Simulation summary

According to DFT-PBEsol, the (11-20) surface of MgHgI2 (R-3m) (8.2 Å film) (remark: doubtful: the cells may differ in a second way, such as a distortion that only some of them made, so their differences needn't come from the stated change) has a specific surface energy of 0.11 J/m^2.
At the PET-MAD-S 1.6 (machine-learned potential) level, orthorhombic MgPb₂SSe₂ (Imm2) shows an E_form of -0.92 eV atom⁻¹.
At the hybrid DFT (HSE06) level, a Li(Hg) center (site 1 of 2) in triclinic ordered Mg₀.₅Hg₀.₅Se (P1) (1-in-8 replacement) (remark: doubtful: the run may have ended in a false, metastable or unconverged electronic or spin state) shows a calculated largest energy gap near the Fermi level of 1.735 eV and a calculated energy gap between occupied and unoccupied states of 0.000 eV.
According to DFT (r2SCAN), a neutral Ta(Co) center (next to 8 Co, 2 Nb, 1 Ta and 1 W) in orthorhombic TaNbWCo₉ (Amm2) (24-atom supercell) has a density of states within about 0.4 eV of the Fermi energy of 0.781 states/eV per atom.
According to HSE06+D3, a sheet of orthorhombic Ga₂S₃ (Cmc2₁) (1L) has a cleaving energy of 0.24 J/m^2.
At the DFT (r2SCAN) level, D019 WIr₃ shows a cell parameter a of 5.520 Å, a unit-cell edge length c of 4.404 Å, a mass per unit volume of 21.73 g/cc, an average nearest-neighbor distance ⟨dNN⟩ of 2.717 Å and a minimum nearest-neighbour distance of 2.717 Å. As measured, it has a = 5.499, c = 4.394 Å (powder, time-of-flight neutron diffraction).
At the DFT-PBEsol level, tetragonal Ni₄Te₃SO₄ (I4mm) shows an E_form of -0.35 eV atom⁻¹.
At the DFT-PBEsol level, Si3Ge (Fmm2) shows a V/N of 22.0 Å3/atom.